Simulation summary

Ge6SeTe5 (space group Cm) was studied in LDA, where its directionally averaged hole effective mass (harmonic mean) equals 0.145 mₑ, its arithmetic mean of the Voigt and Reuss shear moduli equals 32.98 GPa, its Young's modulus (Voigt–Reuss–Hill average) equals 79.84 GPa, its polycrystalline Poisson's ratio ν (Hill average) equals 0.211 and its polycrystalline P-wave velocity equals 3.781 km/s.

Ag2CO3 (space group P21/m) (-0.8% uniaxial strain along [010]) was studied in r2SCAN (remark: doubtful), where its directionally averaged hole effective mass (harmonic mean) equals 1.147 mₑ.

Within r2SCAN, Ti3N2O3 (space group Cm) (+1% biaxial strain in the (010) plane, other dimensions held) is found to have a directionally averaged hole effective mass (harmonic mean) of 1.054 mₑ, a ΔE vs. the undeformed cell of 2.678 meV per atom and an average of the two in-plane principal stresses (tension taken as positive) of 4.186 GPa.

Within PBEsol, MgHg2ZnTe4 (space group Pmm2) (remark: doubtful: the gap is so narrow that the bands may be inverted) is found to have a directionally averaged hole effective mass (harmonic mean) of 0.073 mₑ.

Within non-SCC DFTB+LJ (tight binding), h-BN (+0.8% uniaxial strain parallel to [1-100]) (remark: doubtful) is found to have a directionally averaged hole effective mass (harmonic mean) of 0.963 mₑ.

SiO$_{2}$ (space group P1) was studied in PBE (remark: doubtful), where its directionally averaged hole effective mass (harmonic mean) equals 4.591 mₑ.

MgZn$_{4}$O$_{5}$ (space group R3m) (under 10 GPa) was studied in r2SCAN, where its directionally averaged hole effective mass (harmonic mean) equals 0.746 mₑ.

Within GLLB-SC, hexagonal InGaO$_{3}$ (-4.5% biaxial strain parallel to (11-20)) is found to have a directionally averaged hole effective mass (harmonic mean) of 1.780 mₑ.

NaAuF$_{4}$ (space group I4/mcm) (+2% biaxial strain parallel to (110)) was studied in PBE+D3(BJ) (remark: doubtful), where its directionally averaged hole effective mass (harmonic mean) equals 2.618 mₑ.

Within rev-vdW-DF2, Ge$_{4}$SSe$_{2}$Te (space group Pm) is found to have a directionally averaged hole effective mass (harmonic mean) of 0.319 mₑ.

Within PBEsol, Sr3Ti2SnO9 (space group P4/mmm) (-0.8% uniaxial strain along [001]) (remark: doubtful) is found to have a directionally averaged hole effective mass (harmonic mean) of 1.119 mₑ.

Within LDA (VWN), 2H-WS$_{2}$ is found to have a directionally averaged hole effective mass (harmonic mean) of 0.675 mₑ. Experiment gives WS2 (single layer, P63/mmc) a hole mass of 0.4 m_e (monolayer, film, 110 K, ARPES).

Within r2SCAN, Ga$_{5}$PAs$_{4}$ (space group R3m) (+1.5% biaxial strain parallel to (0001)) is found to have a directionally averaged hole effective mass (harmonic mean) of 0.137 mₑ.

BaMg2P2 (space group P-3m1) (+2.25% biaxial strain in the (0001) plane) was studied in LDA, where its directionally averaged hole effective mass (harmonic mean) equals 0.330 mₑ.

Within PBEsol, KScO$_{2}$ (space group I4$_{1}$/amd) (remark: doubtful) is found to have a directionally averaged hole effective mass (harmonic mean) of 2.089 mₑ.

Within r2SCAN, anatase TiO2 (space group I41/amd) (+3% biaxial strain in the (100) plane, other dimensions held) (remark: doubtful) is found to have a directionally averaged hole effective mass (harmonic mean) of 1.548 mₑ. Experiment gives unstrained TiO2 (anatase, I41/amd) a hole mass of 0.8 m_e (298 K).

Cu2InAlSe4 (space group P-3m1) (+2.25% uniaxial strain along [11-20], other dimensions held) was studied in PBEsol+D3, where its directionally averaged hole effective mass (harmonic mean) equals 0.556 mₑ, its ΔE vs. the undeformed cell equals 2.670 meV per atom and its tension-positive uniaxial stress equals 1.602 GPa.

Within PBE, GeSiO$_{4}$ (space group C2/m) (under 1.5 GPa) is found to have a directionally averaged hole effective mass (harmonic mean) of 1.274 mₑ.

K$_{2}$SnGeCl$_{6}$ (space group Pm) (+1.5% biaxial strain in (100), no Poisson relaxation) was studied in PBEsol (remark: doubtful), where its directionally averaged hole effective mass (harmonic mean) equals 0.685 mₑ.

Within PBEsol, ferroelectric LiNbO$_{3}$ (-1% uniaxial strain parallel to [11-20]) is found to have a directionally averaged hole effective mass (harmonic mean) of 1.829 mₑ, a ΔE vs. the undeformed cell of 0.654 meV per atom and a tension-positive uniaxial stress of -1.737 GPa.

Ba2LaTaO6 (space group R-3) (-2.25% uniaxial strain along [0001]) was studied in PBE (remark: doubtful), where its directionally averaged hole effective mass (harmonic mean) equals 2.574 mₑ.

MgCdZn$_{2}$O$_{4}$ (space group Amm2) (-0.75% uniaxial strain parallel to [010]) was studied in PBE+D4, where its directionally averaged hole effective mass (harmonic mean) equals 0.530 mₑ, its ΔE vs. the undeformed cell equals 0.224 meV per atom and its tension-positive uniaxial stress equals -0.676 GPa.

HfZr$_{2}$S$_{6}$ (space group P-3m1) was studied in optB88-vdW, where its directionally averaged hole effective mass (harmonic mean) equals 0.781 mₑ.

Within PBEsol, HfSn$_{3}$O$_{8}$ (space group C2/m) is found to have a directionally averaged hole effective mass (harmonic mean) of 1.562 mₑ.

SrCaTi$_{2}$O$_{6}$ (space group Fm-3m) was studied in PBE (remark: doubtful), where its directionally averaged hole effective mass (harmonic mean) equals 1.178 mₑ.

Within PBEsol, Li4OI2 (space group I4/mmm) (remark: doubtful) is found to have a directionally averaged hole effective mass (harmonic mean) of 0.762 mₑ.

Within rev-vdW-DF2, ScSb3Se3Te3 (space group R3m) is found to have a directionally averaged hole effective mass (harmonic mean) of 0.102 mₑ.

Y4MgZnSe8 (space group F-43m) was studied in vdW-DF, where its directionally averaged hole effective mass (harmonic mean) equals 0.447 mₑ.

Mo2S3Te (space group Imm2) (+1.6% uniaxial strain along [100], other dimensions held) was studied in PBE+D3(BJ), where its directionally averaged hole effective mass (harmonic mean) equals 2.025 mₑ, its ΔE vs. the undeformed cell equals 2.697 meV per atom and its tension-positive uniaxial stress equals 2.977 GPa.

Within r2SCAN, Pb3CdSnS5 (space group I4mm) (remark: doubtful: the gap is so narrow that the bands may be inverted) is found to have a directionally averaged hole effective mass (harmonic mean) of 0.167 mₑ.

Pb2SnCd2Se5 (space group R3m) was studied in PBEsol (remark: doubtful: the gap is so narrow that the bands may be inverted), where its directionally averaged hole effective mass (harmonic mean) equals 0.343 mₑ.

Cd$_{2}$SSe (space group R3m) (+1% biaxial strain parallel to (0001)) was studied in vdW-DF, where its directionally averaged hole effective mass (harmonic mean) equals 0.239 mₑ, its ΔE vs. the undeformed cell equals 1.385 meV per atom and its average of the two in-plane principal stresses (tension taken as positive) equals 0.726 GPa.